Simulation summary

* trigonal GeSi₆C in P3m1, trigonal, at the lattice parameters of SnSi₆C: r²SCAN DOS within ~0.2 eV of E_F 0.058 states/eV per atom
* Ba2BiNbO6 in C2/m: TASK calculated direct gap E_g,dir 2.859 eV [experiment: Ba2BiNbO6 (double perovskite, R-3): smallest direct gap = 3.24 eV (film, UV-vis transmission and reflection)]
* B2 PdCu in Pm-3m: LAK ΔH_f -0.14 eV per atom [experiment: formation enthalpy = -25.3 kJ/mol, or -0.131 eV/atom]
* tetragonal CuAg₂In in I4/mmm, tetragonal: r²SCAN DOS within ~0.2 eV of E_F 0.291 states/eV per atom, average band velocity magnitude at E_F 12.18 10⁵ m/s
* trigonal InGe₂Te₃ in P-3m1, trigonal: GGA-PBEsol (remark: without LO-TO splitting) highest-frequency Γ mode without LO–TO splitting 155 cm⁻¹
* delafossite LaCuO₂, biaxial ε_∥ = -1.2%, (0001) plane: HSE average volume per atom 17.8 Å^3/atom [experiment: unstrained LaCuO2 (R-3m): volume = 18.10 Å³/atom (diffraction)]
* rhombohedral SrCaNCl in R3m, rhombohedral: r²SCAN total (electronic + ionic) dielectric constant 13.1
* trigonal ordered CuGa₀.₅Al₀.₅O₂ in P-3m1, trigonal, at p = 4 GPa: HSEsol calculated E_g 2.94 eV [experiment: CuGa0.5Al0.5O2 (alloy, R-3m) at ambient pressure: band gap = 2.84 eV (optical absorption)]